Task: estimate the PBEsol result for KBiSn2O6 in Fm-3m.
Answer: mean electron effective mass 0.27 m_e

Task: estimate the PET-MAD-S 1.6 (machine-learned potential) result for Al₃W in I4/mmm.
Answer: formation energy -0.2 eV/atom

Task: estimate the PBE+D3(BJ) result for Mo4S7Se in Cm (+1.6% biaxial strain in the (100) plane).
Answer: volume 18 Å³/atom

Q: What does PBE give for Fe₂Ge₂Mn in Pbcm?
A: The formation energy is 0.0 eV/atom.

Task: estimate the LDA result for CoPdTe₄ in P2/m (biaxially strained by -2.4% in the (001) plane).
Answer: density of states within about 0.2 eV of the Fermi level 0.400 states/eV per atom, energy relative to the unstrained cell 9.423 meV/atom and mean in-plane stress, positive in tension -2.972 GPa

Q: What does r2SCAN give for As₂S₃Y₄ in P6̄m2?
A: The lowest optical phonon at the zone centre (negative if imaginary) is -74.81 cm⁻¹.

Q: What does LDA give for tetragonal rutile O₂Sn (uniaxial [001] strain of -2%)?
A: The calculated band gap is 0.7 eV.
In the lab, O2Sn (P42/mnm) shows a band gap of 3.5 eV (n-type electrode).

Q: What does vdW-DF-C09 give for 2H-AlCuO₂?
A: The calculated band gap is 2.0 eV.

Task: estimate the LDA result for MoO₄W in Cmmm (remark: doubtful: it includes the strain energy of another functional's geometry).
Answer: formation energy -2.3 eV/atom

Q: What does PBE give for Cr2MoO9 in P4/mmm?
A: The density of states within about 0.4 eV of the Fermi level is 0.474 states/eV per atom.

Q: What does r2SCAN give for N₃Nb₂Ta in P3̄m1?
A: The density of states within about 0.2 eV of the Fermi level is 0.436 states/eV per atom.

Task: estimate the SevenNet-0 (machine-learned potential) result for O₆ReW in P4/mmm (biaxially strained by +0.75% in the (001) plane).
Answer: volume 14 Å³/atom

Task: estimate the r2SCAN result for N₂OSiTi in Cc (remark: doubtful: it includes the strain energy of another functional's geometry).
Answer: formation energy -1.9 eV/atom

Task: estimate the rVV10 result for HfS₂Se₂Sn in P3m1 (uniaxial [112̄0] strain of -1.5%).
Answer: lowest optical phonon at the zone centre (negative if imaginary) 18.56 cm⁻¹

Q: What does GFN1-xTB (tight binding) give for As₂Ga₂InP in P3m1 (+3% axial strain along [112̄0] at fixed cross-section)?
A: The lowest optical phonon at the zone centre (negative if imaginary) is 34.23 cm⁻¹.

Task: estimate the WC result for Pt₄Si₃V in Pm (remark: doubtful: it relaxed to a cell whose proportions differ from the given one's by over 8%).
Answer: formation energy -0.5 eV/atom

Q: What does PBE give for BInP₂ in P4̄m2 (biaxially strained by +2% in the (001) plane)?
A: The energy relative to the unstrained cell is 6.615 meV/atom and the mean in-plane stress, positive in tension is 3.014 GPa.

Task: estimate the GFN1-xTB (tight binding) result for Pt.
Answer: volume 17 Å³/atom
Experiment gives it a volume of 15.09 Å³/atom (diffraction).

Q: What does vdW-DF give for PtTi₂Zn in P4/mmm?
A: The density of states within about 0.2 eV of the Fermi level is 1.004 states/eV per atom and the mean Fermi velocity is 2.858 10⁵ m/s.

Task: estimate the MACE-MPA-0 (machine-learned potential) result for cristobalite-type AsBO₄ in I4̄.
Answer: lowest optical phonon at the zone centre (negative if imaginary) 183.5 cm⁻¹

Task: estimate the PBEsol result for Zn2HfSnO6 in R3 (at 4 GPa).
Answer: volume 11 Å³/atom

Task: estimate the PBEsol result for CeO₃Sr in P3m1 (biaxially strained by -1% in the (0001) plane) (remark: doubtful).
Answer: hole mass (harmonic mean over directions) 3.491 m_e

Task: estimate the PBEsol result for NiAs-type MoN in P63/mmc (-4.5% uniaxial strain along [1-100], other dimensions held).
Answer: density of states within about 0.2 eV of the Fermi level 0.477 states/eV per atom and mean Fermi velocity 6.871 10⁵ m/s

Q: What does PBEsol give for Ba₃O₉Ti₂Zr in Pmm2 (uniaxial [010] strain of -1.6%)?
A: The volume is 13 Å³/atom.

Task: estimate the PBE0@PBE result for BeTe₄Zn₃ in Cm (uniaxial [001] strain of +3%).
Answer: calculated band gap 3.0 eV

Q: What does GW (G0W0 from PBE) give for LaMgO₄Sc in I4mm (under an applied pressure of 4 GPa)?
A: The calculated smallest direct gap is 4.562 eV.

Task: estimate the PBEsol result for Al₂InO₆Sc in P3̄m1 (under an applied pressure of 9 GPa).
Answer: lattice constant a 3.197 Å, lattice constant c 11.54 Å, density 5.038 g/cm³, mean distance to the nearest neighbour 1.898 Å, shortest distance from In to its first shell of neighbours 2.144 Å and longest distance from In to its first shell of neighbours 2.144 Å

Q: What does GFN1-xTB (tight binding) give for GeSi in R3̄m (uniaxial [112̄0] strain of +2%)?
A: The lowest optical phonon at the zone centre (negative if imaginary) is 69.19 cm⁻¹.

Q: What does LDA give for Ca₂O₆SnTi in P4/mmm (remark: doubtful)?
A: The hole mass (harmonic mean over directions) is 1.062 m_e.

Task: estimate the PBEsol result for Al2TaNbO8 in Imm2 (on the lattice of Cr2TaNbO8).
Answer: calculated band gap 2.3 eV

Q: What does PBE give for HfZr3O8 in P-4m2?
A: The lattice constant a is 3.614 Å, the lattice constant c is 10.54 Å, the density is 7.002 g/cm³ and the mean distance to the nearest neighbour is 2.076 Å.

Task: estimate the GFN1-xTB (tight binding) result for Ge₄Si₃Sn in P4̄m2 (uniaxial [001] strain of +0.8%).
Answer: lowest optical phonon at the zone centre (negative if imaginary) 41.41 cm⁻¹